First-principles data

With DFT (PBEsol), we obtain for K1 Na2 P1 S4 in I-42m a lowest optical-branch frequency at the BZ center (negative for an imaginary mode) of 63.88 1/cm, an ε∞ (isotropic average) of 3.718, a static refractive index n(0) averaged over directions of 1.928 and a birefringence (ne − no) of 0.000.

With SevenNet-0 (machine-learned potential), we obtain for Pd5Au2Cu in I4/mmm a lowest optical-branch frequency at the BZ center (negative for an imaginary mode) of 43.97 1/cm.

With optB88-vdW, we obtain for Pt1 S1 Se3 Ti1 in Pm a lowest optical-branch frequency at the BZ center (negative for an imaginary mode) of 87.34 1/cm.

Calculations on V2GaC MAX phase (+1.2% uniaxial strain along [11-20]) with hybrid DFT (HSE06) yield a lowest optical-branch frequency at the BZ center (negative for an imaginary mode) of 101.3 1/cm.

Calculations on Cr1 O2 in R3m with r²SCAN+D3(BJ) yield a lowest optical-branch frequency at the BZ center (negative for an imaginary mode) of 481.9 1/cm.

With optB88-vdW, we obtain for antiperovskite Cr3PtN (remark: not the ground state; doubtful) a lowest optical-branch frequency at the BZ center (negative for an imaginary mode) of -121.5 1/cm.

With PET-OMAD-S (machine-learned potential), we obtain for Mo1 Nb1 W4 in C2/m (at 4 GPa) a lowest optical-branch frequency at the BZ center (negative for an imaginary mode) of 147.1 1/cm.

With rVV10, we obtain for F5 N2 P1 in P1 (at 3 GPa) a lowest optical-branch frequency at the BZ center (negative for an imaginary mode) of 49.07 1/cm.

Calculations on ordered In0.8Al0.2P in I-4m2 with DFT (PBEsol) yield a lowest optical-branch frequency at the BZ center (negative for an imaginary mode) of 53.95 1/cm.

With SevenNet-0 (machine-learned potential), we obtain for Ge3 Rh1 Sr1 in I4mm (at 10 GPa) a lowest optical-branch frequency at the BZ center (negative for an imaginary mode) of 29.58 1/cm.

With DFT (PBEsol), we obtain for Ge1 Hf1 O8 Si2 in Cmm2 (remark: doubtful: two programs disagree under PBEsol) a lowest optical-branch frequency at the BZ center (negative for an imaginary mode) of 50.02 1/cm.

Calculations on Ac1 Cl1 S1 in F-43m with BEEF-vdW yield a lowest optical-branch frequency at the BZ center (negative for an imaginary mode) of 143.4 1/cm.

With PET-OMat-S (machine-learned potential), we obtain for Al4 Li1 Y1 in P-3m1 a lowest optical-branch frequency at the BZ center (negative for an imaginary mode) of 122.3 1/cm.

With DFT (r2SCAN), we obtain for Ga1 In1 O7 Zn4 in P63/mmc (+1% uniaxial strain along [1-100]) a lowest optical-branch frequency at the BZ center (negative for an imaginary mode) of 24.93 1/cm, an ε∞ (isotropic average) of 4.157 and a static refractive index n(0) averaged over directions of 2.039.

With DFT (PBEsol), we obtain for Al3 In2 N4 Sb1 in Cm a lowest optical-branch frequency at the BZ center (negative for an imaginary mode) of 49.17 1/cm.

Calculations on hexagonal diamond Si in P63/mmc (+1% uniaxial strain along [0001]) with HSE12 yield a lowest optical-branch frequency at the BZ center (negative for an imaginary mode) of 115.8 1/cm.

Calculations on Pd1 Pt6 Ti1 in P4/mmm (-2% biaxial strain in the (001) plane) with hybrid DFT (HSE06) yield a lowest optical-branch frequency at the BZ center (negative for an imaginary mode) of 84.37 1/cm.

Calculations on Ba3In2O6 in I4/mmm with DFT (r2SCAN) yield a lowest optical-branch frequency at the BZ center (negative for an imaginary mode) of 59.90 1/cm, an ε∞ (isotropic average) of 4.239 and a static refractive index n(0) averaged over directions of 2.059.

With DFT (LDA), we obtain for HfO2 in P42/nmc a lowest optical-branch frequency at the BZ center (negative for an imaginary mode) of 103.2 1/cm.

With DFT (PBEsol), we obtain for Al2 Ir2 Mg1 Ni1 Zr3 in Amm2 a lowest optical-branch frequency at the BZ center (negative for an imaginary mode) of 111.7 1/cm, a λ of 0.508 and an electron mean free path at 300 K of 3.362 nm.

With hybrid DFT (HSE06), we obtain for Ba1 Cu4 Sb2 in Cmmm a lowest optical-branch frequency at the BZ center (negative for an imaginary mode) of -37.86 1/cm.

With DFT (PBEsol), we obtain for MgWO4 in I41/a a lowest optical-branch frequency at the BZ center (negative for an imaginary mode) of 83.21 1/cm, an ε∞ (isotropic average) of 4.366 and a static refractive index n(0) averaged over directions of 2.090. Measurements on MgWO4 (P2/c) find a refractive index of 2.2027 (at 633 nm, greatest principal value, prism coupler).

With rVV10, we obtain for V2MoTe6 in C2/m a lowest optical-branch frequency at the BZ center (negative for an imaginary mode) of 56.59 1/cm.

With DFT (PBEsol), we obtain for ordered MgMnSi0.75Ge0.25 in I4mm (+1.5% uniaxial strain along [110], other dimensions held) (remark: not the ground state) a lowest optical-branch frequency at the BZ center (negative for an imaginary mode) of 109.2 1/cm.

Calculations on Cl1 N3 in Cmc21 with HSE06+D3 yield a lowest optical-branch frequency at the BZ center (negative for an imaginary mode) of 58.74 1/cm.

Calculations on VMg3Se4 in P-43m with DFT (r2SCAN) (remark: doubtful: the run may have ended in a false, metastable or unconverged electronic or spin state) yield a lowest optical-branch frequency at the BZ center (negative for an imaginary mode) of -555.7 1/cm.

Calculations on Nb2 Ta1 W3 in Cmm2 with DFT (PBEsol) yield a lowest optical-branch frequency at the BZ center (negative for an imaginary mode) of 60.78 1/cm, a λ of 0.426 and an electron mean free path at 300 K of 9.320 nm.

Calculations on enargite-type Cu3PS4 (+1.6% biaxial strain in the (001) plane) with DFT (r2SCAN) yield a lowest optical-branch frequency at the BZ center (negative for an imaginary mode) of 67.18 1/cm, an ε∞ (isotropic average) of 8.639 and a static refractive index n(0) averaged over directions of 2.939.

With PET-OMat-S (machine-learned potential), we obtain for CdHg2S3 in Imm2 a lowest optical-branch frequency at the BZ center (negative for an imaginary mode) of 28.15 1/cm, a lattice thermal conductivity at 300 K, averaged over x, y and z of 1.276 W/(m·K) and an average lattice thermal conductivity of the isotopically pure crystal at 300 K of 1.284 W/(m·K).

Calculations on Ta3W2 in I4/mmm with hybrid DFT (HSE06) yield a lowest optical-branch frequency at the BZ center (negative for an imaginary mode) of 62.60 1/cm.

Calculations on Co1 Pt1 Rh2 in I-4m2 with DFT (PBEsol) yield a lowest optical-branch frequency at the BZ center (negative for an imaginary mode) of 153.9 1/cm.

With hybrid DFT (HSE06), we obtain for O3 Y2 Zr1 in I4/mmm (on the lattice of Y2ZrN3) a lowest optical-branch frequency at the BZ center (negative for an imaginary mode) of 113.4 1/cm.